Calculations on a BaAg2Te2(1 0 0) slab [No. 62] (Ba termination above Te, from the bulk band edges) with HSE yield an E_vac − E_VBM of 3.90 eV.
With r²SCAN, we obtain for the (001) surface of Sr2Sb2O2S3 [C2/m] (ending in half a plane of S over Sb, from the bulk band edges) an E_vac − E_VBM of 5.19 eV.
With HSE, we obtain for the (110) surface of CsSnI3 [P4/mbm] (ending in half a plane of Sn2I2 over I, from the bulk band edges) an E_vac − E_VBM of 4.46 eV. When CsSnI3 (Pnma) is measured, the ionisation energy is 5.63 eV (powder, He I UPS after Ar sputtering).
With HSE, we obtain for a Ba4Hf3TiO12(1 0 0) slab [No. 38] (BaO termination above TiO2, from the bulk band edges) an E_vac − E_VBM of 4.11 eV.
With r²SCAN, we obtain for a ZnBeSe2(0 1 0) slab [No. 8] (ZnBeSe2 termination above ZnBeSe2, from the bulk band edges) an E_vac − E_VBM of 5.94 eV.
With HSE, we obtain for the (10-1) surface of Sr4Te3S [P2/c] (ending in Sr over Sr2Te3S, from the bulk band edges) an E_vac − E_VBM of 4.79 eV.
With HSE, we obtain for a Sr2GaWO6(0 1 1) slab [No. 14] (half a layer of Ga termination above SrO2, from the bulk band edges) an E_vac − E_VBM of 3.75 eV.
Calculations on a marcasite FeTe2(1 0 0) slab (Te termination above Fe, from the bulk band edges) with HSE yield an E_vac − E_VBM of 5.25 eV.